Formula & Symmetry & System & Theory & Result & observed \\
\hline
Nb3F14 & C2/m & - & r²SCAN & energy of antiparallel relative to parallel spins with identical cell and atomic positions -11.4 meV per magnetic atom; shift in FM stabilisation energy relative to antiparallel order for each 1% of volume expansion 0.13 meV per magnetic atom; ratio of local moment magnitudes in the ferromagnetic state to those in the antiferromagnetic state 1.11 & - \\
CoGeNb & Pnma & - & r²SCAN & K_0 217 GPa & - \\
Ag3Al2ITe4 & I-4m2 & - & r2SCANh & energy above the convex hull of competing phases 31 meV/atom & - \\
NaO6ScTi2 & Pmc21 & - & HSE06 & calculated E_g^dir 4.52 eV & - \\
BiCs2In & Pbcm & - & r²SCAN & ρ_calc 5.38 g cm⁻³; energy above the convex hull of competing phases 31 meV/atom; cohesion energy 1.98 eV/atom; DOS at E_F 0.25 per eV per atom & - \\
Mg2MnO4 & Imma & - & r²SCAN & largest atomic magnetic moment 2.52 Bohr magnetons; magnetisation μ_0M 0.00 T; E(lowest non-FM order) − E(FM) -3 meV per magnetic atom & - \\
Tl7Sb6S13 & R-3 & - & r2SCAN+rVV10 & ΔE_f -0.38 eV/atom & - \\
Cs2CuSb & Cmcm & temperature: 600, doping: 20 & scattering in proportion to the density of states in r2SCAN with spin-orbit coupling & S (n-type, 10²⁰ cm⁻³, 600 K, τ ∝ 1/DOS) -217 μV K⁻¹; thermoelectric power for 10²⁰ holes/cm³ at 600 K in the DOS scattering model 300 μV K⁻¹ & - \\
Ba8(O2)9 & Immm & - & r²SCAN & calculated E_gap 0.53 eV & - \\
AcBaMn2O6 & Fm-3m & - & r2SCAN+U & magnetic moment per atom 0.70 μB per atom & - \\
orthorhombic CoTe2 & - & - & r2SCAN+rVV10 & average volume per atom 22.0 Å³/atom & volume 21.60 Å³/atom (diffraction) \\
CoNiTe2 & P-3m1 & double counting: fixed, kelvin: 600 & PBEsol+DMFT at 600 K with a fixed double counting, paramagnetic & DMFT bandgap E_g in the PM phase 0.0 eV; ratio of the DMFT effective mass to the band mass 1.6; Sommerfeld coefficient γ per formula unit from DMFT 10.1 mJ/(mol K²); largest long-lived local moment along one axis in paramagnetic DMFT 0.4 Bohr magnetons; largest equal-time local moment along one axis in DMFT 1.45 Bohr magnetons & - \\